Calculated properties

BaWAs3 (C2/m) by DFT (r2SCAN) -> formation energy per atom -0.4 eV atom⁻¹
CaInAlF6 (P312) by r²SCAN+rVV10 -> formation energy per atom -3.5 eV atom⁻¹
Hf3AgAu2Zn6 (Immm) by DFT (r2SCAN) -> formation energy per atom -0.2 eV atom⁻¹
Ag3CuIn2 (Pm) by DFT (PBEsol) -> formation energy per atom 0.0 eV atom⁻¹
GaAg3 (Pm-3m) by OFR2 -> formation energy per atom 0.0 eV atom⁻¹
Ba2AlBiO6 (Fm-3m) by DFT (LDA) -> formation energy per atom -2.7 eV atom⁻¹
BaPt3Ag2 (P6/mmm) by RPA@r²SCAN -> formation energy per atom -0.4 eV atom⁻¹
SiSe2 (P41212) by DFT (r2SCAN) -> formation energy per atom -0.1 eV atom⁻¹; vs measured: SiSe2 (Ibam): formation enthalpy = -180 kJ/mol (298 K, thermochemical tables)
Na2HgGeTeSSe2 (P1) by PET-OMAD-S (machine-learned potential) -> formation energy per atom -0.5 eV atom⁻¹
Bi2SSeTe (P2_1/m) by PET-OMat-S+D3(BJ) (machine-learned potential) -> formation energy per atom -0.4 eV atom⁻¹
Pd6Te3Se (R3) by hybrid DFT (HSE06) -> formation energy per atom -0.5 eV atom⁻¹
La6As3PSe2 (C2) by SevenNet-0 (machine-learned potential) -> formation energy per atom -1.8 eV atom⁻¹
Ag4OSe (P4mm) by DFT (LDA) (remark: doubtful: it relaxed to a cell whose proportions differ from the given one's by over 8%) -> formation energy per atom 0.0 eV atom⁻¹
Al5N3As2 (R3m) by rev-vdW-DF2 (remark: doubtful: it includes the strain energy of another functional's geometry) -> formation energy per atom -0.8 eV atom⁻¹
HfTa2Mo (P4/mmm) by DFT (r2SCAN) -> formation energy per atom 0.0 eV atom⁻¹
TaNb3AsBi3 (Pmm2) by DFT (PBEsol) -> formation energy per atom 0.1 eV atom⁻¹